Calculated properties

Compound; Space group; Method; Volume [A^3/atom]; measured
Fe5Sn; P-3m1, #164; DFT-r2SCAN; 13; -
C5H6BrNO4S; P21/c, #14; r2SCAN+rVV10; 11; volume 11.81 Å³/atom (185 K, diffraction)
Sr2Mg12Ag7; P-6, #174; DFT-r2SCAN; 23; -
Rh2CuZn6; C2/m; DFT-r2SCAN; 13; -
Ni2Pt; Pnma, #62; DFT-r2SCAN; 12; -
Sr5Cu2Zn; I4/mcm; DFT-r2SCAN; 34; -
Ti5MoGa2; P-4m2, #115; DFT-r2SCAN; 16; -
Ca2PdCl8; C2/m, #12; r2SCAN+rVV10; 26; -
LiCuCrF6; C2/c; r2SCAN+U; 11; -
V5RhPt4; P4/mmm; DFT-r2SCAN; 14; -
BaAuIn5; P4/mmm, #123; DFT-r2SCAN; 28; -
CaPbI4; C2/m; r2SCAN+rVV10; 41; -
Ta2VRu5B2; P4/mbm, #127; DFT-r2SCAN; 13; -
CsHfSe2F; P21/m, #11; r2SCAN+rVV10; 28; -
ordered Ta0.5Nb0.5FeB; Amm2, #38; DFT-r2SCAN; 12; -
KCuIrBr6; C2, #5; r2SCAN+rVV10; 30; -
LiCuI2; I-42d, #122; r2SCAN+rVV10; 29; -
Cs6PtSb2; R-3m, #166; r2SCAN+rVV10; 44; -
Na2Mn2TiSe6; C2/m; DFT-r2SCAN; 23; -
Tl2U2TiS6; C2/m; r2SCAN+rVV10; 26; -
RhPtAl; Pnma; DFT-r2SCAN; 14; -
RbPrCr2O8; P-3m1, #164; DFT-r2SCAN; 20; -
Fe4O3F5; Imm2, #44; r2SCAN+U; 11; -
CeMgPd; P-62m, #189; DFT-r2SCAN; 23; volume 23.25 Å³/atom (diffraction)